Cl in P21/c; LDA (remark: without LO-TO splitting); highest zone-center phonon frequency: 434 cm-1; vs experiment: Cl (Cmce): highest zone-centre phonon = 540 cm⁻¹ (15 K, Raman spectroscopy)
Mg2TeSe in Pmc21; PET-OMat-S (machine-learned potential); mean lattice thermal conductivity at 300 K: 8.395 W/(m K); mean lattice thermal conductivity at 300 K with a single isotope of each element: 8.745 W/(m K)
BaZn2GeSn in I4mm; HSE06; density of states within about 0.2 eV of the Fermi level: 0.153 states/eV per atom
SrRu2GeAs in I4mm, +1% biaxial strain in the (001) plane; HISS; density of states within about 0.2 eV of the Fermi level: 0.332 states/eV per atom; energy relative to the unstrained cell: 3.280 meV/atom; mean in-plane stress, positive in tension: 2.769 GPa